According to r2SCAN+rVV10, α-ThSi2-type lanthanum disilicide has a volume of 21.6 Å³/atom.
At the HSEsol level, skutterudite Ru4PrP12 shows a volume of 15.0 Å³/atom.
According to optB86b-vdW, CsCl-type cesium iodide has a volume of 46.4 Å³/atom. When it is measured, the volume is 47.62 Å³/atom (diffraction).
According to DFT-PBEsol, PdErSb (F-43m, No. 216) has a volume of 22.5 Å³/atom.
At the r2SCAN-L level, cesium arsenide (Cs3As) (P6_3cm, No. 185) shows a volume of 47.5 Å³/atom. Measurements on Cs3As (P63cm) find a volume of 46.77 Å³/atom (293 K, diffraction).
According to PET-OMATPES (a learned potential that was trained on r2SCAN), at its own relaxed structure and not DFT's, powellite (calcium molybdate) has a volume of 13.0 Å³/atom. Experimentally, it has a volume of 12.98 Å³/atom (diffraction).
According to RPBE, manganese(II) bromide (MnBr2) (P-3m1, No. 164) has a volume of 35.5 Å³/atom.
According to revTPSS, Cs2In2Te6O16 (P-1, No. 2) has a volume of 18.7 Å³/atom. When Cs2In2Te6O16 (P-1) is measured, the volume is 17.95 Å³/atom (298 K, diffraction).
According to DFT-HSE06, Mo3Zn2O8 (P6_3mc, No. 186) has a volume of 10.9 Å³/atom. In experiments on Mo3Zn2O8 (P63mc), the volume is 10.94 Å³/atom (diffraction).
At the revPBE level, KV2O13I3 (Ima2, No. 46) shows a volume of 18.3 Å³/atom. Experimentally, KV2O13I3 (Ima2) has a volume of 15.30 Å³/atom (293 K, diffraction).
According to DFT-PBE, tetragonal pentamolybdenum trisilicide has a volume of 14.4 Å³/atom. When it is measured, the volume is 14.17 Å³/atom (diffraction).
At the DFT-PBE level, cubic titanium tetrabromide shows a volume of 48.7 Å³/atom. In experiments on it, the volume is 35.67 Å³/atom (diffraction).
According to DFT-PBE, Ru2Gd (P6_3/mmc, No. 194) has a volume of 18.1 Å³/atom.
According to vdW-DF-cx, scheelite-type lithium gadolinium fluoride has a volume of 12.5 Å³/atom.
At the PBE+D3 level, zinc-blende CdTe (F-43m) shows a volume of 34.6 Å³/atom. Measurements on it find a volume of 34.01 Å³/atom (diffraction).
At the BLYP level, K2Mo2O7 (P-1) shows a volume of 17.8 Å³/atom. As measured, it has a volume of 15.79 Å³/atom (diffraction).
At the DFT-r2SCAN level, A15 GaCr3 shows a volume of 14.3 Å³/atom. In the lab, it shows a volume of 12.58 Å³/atom (diffraction).
At the DFT-PBEsol level, Ba4B11O20F (Cmc2_1, No. 36) shows a volume of 12.1 Å³/atom. As measured, it has a volume of 12.04 Å³/atom (296 K, diffraction).
At the DFT (LDA) level, B2 LaMg (Pm-3m) shows a volume of 28.8 Å³/atom. In experiments on it, the volume is 31.05 Å³/atom (diffraction).
According to vdW-DF3-opt2, almandine garnet Al2Fe3Si3O12 has a volume of 9.6 Å³/atom. In the lab, it shows a volume of 9.57 Å³/atom (293 K, diffraction).
According to rVV10, YAB (YAB) has a volume of 9.3 Å³/atom. When it is measured, the volume is 9.02 Å³/atom (diffraction).
At the r2SCAN+D4 level, SnCdTl2Se4 (I-42m, No. 121) shows a volume of 29.1 Å³/atom.
At the optB88-vdW level, monoclinic lithium zirconate shows a volume of 10.2 Å³/atom.
At the DFT-r2SCAN level, β-potassium chromate shows a volume of 16.5 Å³/atom. Experiment gives it a volume of 16.84 Å³/atom (diffraction).